Within DFT-r2SCAN, Ti2CN (R-3m) ((0001) plane strained biaxially by +1%) is found to have a volume per atom of 10.0 Å³/atom.
Within PET-MAD-S 1.6 (machine-learned potential), AlNi (R-3m) ((0001) plane strained biaxially by +3%) is found to have a volume per atom of 12.7 Å³/atom. Experimentally, unstrained AlNi (Pm-3m) has a volume of 11.96 Å³/atom (diffraction).
Within r2SCAN+rVV10, TiNbAl2 (P4/mmm) is found to have a volume per atom of 16.3 Å³/atom.
Within DFT-PBEsol, Sc4InN5 (Immm) (+0.75% biaxial strain in the (100) plane) is found to have a volume per atom of 11.6 Å³/atom.